First-principles data

GW (G0W0 from PBE) gives In₃GaTeSe₃ (P3m1, #156) ([112̄0] axis strained uniaxially by +2%) a calculated direct gap E_g,dir of 0.634 eV.
GW (G0W0 from PBE) predicts that cubic HfO2 (Fm-3m) has a calculated direct gap E_g,dir of 5.082 eV. Experiment gives HfO2 (phase not stated) a smallest direct gap of 5.9 eV.
HSE06@PBE gives 2H-tungsten disulfide a calculated direct gap E_g,dir of 2.293 eV. As measured, WS2 (P63/mmc) has a smallest direct gap of 1.97 eV (spectroscopic ellipsometry).
HSEsol gives Cs₄HfTiCl₁₂ (R3̄m, #166) (at a pressure of 4 GPa) a calculated direct gap E_g,dir of 3.604 eV.
HSE06 hybrid DFT predicts that tin carbide (F4̄3m, #216) (at the lattice parameters of WC) has a calculated direct gap E_g,dir of 2.822 eV.
HSE06@PBE gives HfSnSi2O8 (I-4m2) a calculated direct gap E_g,dir of 4.413 eV.
DFT (PBE) predicts that NaCoO2 (R3m) has a calculated direct gap E_g,dir of 0.938 eV.
HSEsol gives SnSiO4 (P-421m) a calculated direct gap E_g,dir of 3.871 eV.
GLLB-SC gives Mo2S3Se (P3m1) a calculated direct gap E_g,dir of 1.613 eV.
r2SCAN meta-GGA predicts that K₂TaNbO₆ (R3m, #160) (-4.5% equibiaxial strain in (112̄0)) has a calculated direct gap E_g,dir of 2.587 eV.
HSE06@PBE predicts that HfSiC2 (R3m) (+1.12% shear strain between [11-20] and [1-100]) has a calculated direct gap E_g,dir of 2.131 eV.
GW (G0W0 from PBE) gives Ge₄S₂SeTe (Pm, #6) a calculated direct gap E_g,dir of 1.089 eV.
PBEsol0 gives MgZn₃O₄ (P3m1, #156) ([0001] axis strained uniaxially by +4.5%) a calculated direct gap E_g,dir of 3.399 eV. Experiment gives MgZn3O4 (alloy, P63mc) a band gap of 3.83 eV (film, optical absorption).
DFT (PBE) predicts that a sheet of BAs has a calculated direct gap E_g,dir of 0.781 eV.
r2SCANh gives benitoite (BaTiSi₃O₉) (-0.5% equibiaxial strain in (101̄0)) a calculated direct gap E_g,dir of 4.716 eV.
GLLB-SC gives MoWSSe₃ (P3m1, #156) ([0001] axis strained uniaxially by -3%) a calculated direct gap E_g,dir of 1.143 eV.
HSE06@PBE gives InAl₂PAs₂ (I4̄m2, #119) (at a pressure of 2 GPa) a calculated direct gap E_g,dir of 2.046 eV.
LDA (VWN) predicts that InGaS₂ (P6̄m2, #187) (+2.25% equibiaxial strain in (0001)) has a calculated direct gap E_g,dir of 0.392 eV.
PBE0@PBE predicts that GeSi₃O₈ (C2/m, #12) (+1.5% equibiaxial strain in (100)) has a calculated direct gap E_g,dir of 5.991 eV.
DFT (PBEsol) predicts that LaScAl₂O₆ (R32, #155) (at a pressure of 7.5 GPa) has a calculated direct gap E_g,dir of 3.841 eV.
HSEsol gives rutile tin dioxide (P4₂/mnm, #136) a calculated direct gap E_g,dir of 2.760 eV. Experimentally, it has a band gap of 3.5 eV (n-type electrode).
r2SCAN meta-GGA gives Ba2In2O5 (Ima2) a calculated direct gap E_g,dir of 1.404 eV. In the lab, Ba2In2O5 (Ima2) shows an optical gap of 2.94 eV (at an unstated temperature, by diffuse reflectance spectroscopy, on a polycrystal).
HSE03 gives NaBr (Fm-3m) (on the lattice of AgBr) a calculated direct gap E_g,dir of 5.668 eV. Experiment gives unstrained NaBr (NaCl structure, Fm-3m) a band gap of 7.5 eV (approximate value).
GW (G0W0 from PBE) gives Rb₂KNbO₈ (I4̄2m, #121) a calculated direct gap E_g,dir of 5.805 eV.
r2SCAN meta-GGA gives GeSi₂O₆ (C222, #21) (+3% equibiaxial strain in (001)) a calculated direct gap E_g,dir of 5.330 eV.
HSE06 hybrid DFT gives zirconium titanate (P4̄m2, #115) (at a pressure of 3 GPa) a calculated direct gap E_g,dir of 3.964 eV. As measured, ZrTiO4 (alloy, Pbcn) at ambient pressure has a band gap of 3.65 eV (diffuse reflectance at room temperature).
DFT (PBEsol) predicts that β-silicon nitride has a calculated direct gap E_g,dir of 4.316 eV. Experiment gives Si3N4 (cubic spinel, Fd-3m) a band gap of 4.8 eV (powder, soft X-ray absorption and emission spectroscopy).
DFT (PBEsol) predicts that LuInGa2O6 (P-3m1) (remark: doubtful) has a calculated direct gap E_g,dir of 2.206 eV.
GW (G0W0 from PBE) gives zincblende zinc sulfide (+0.8% equibiaxial strain in (001)) a calculated direct gap E_g,dir of 3.265 eV. As measured, unstrained ZnS (zincblende, F-43m) has a band gap of 3.68 eV (300 K).
r2SCAN+rVV10 predicts that massicot (lead(II) oxide) (Pbcm input cell) has a calculated direct gap E_g,dir of 2.536 eV. Experiment gives PbO (P4/nmm) a smallest direct gap of 2.84 eV (300 K, optical absorption).
RPBE gives BaSrHf₂O₆ (Pmm2, #25) ([001] axis strained uniaxially by +3.6%) a calculated direct gap E_g,dir of 3.635 eV.
LAK predicts that α-Ga2O3 (R-3c) (+1.2% biaxial strain in the (0001) plane) has a calculated direct gap E_g,dir of 3.880 eV. Experiment gives unstrained Ga2O3 (α (corundum), R-3c) a smallest direct gap of 5.3 eV.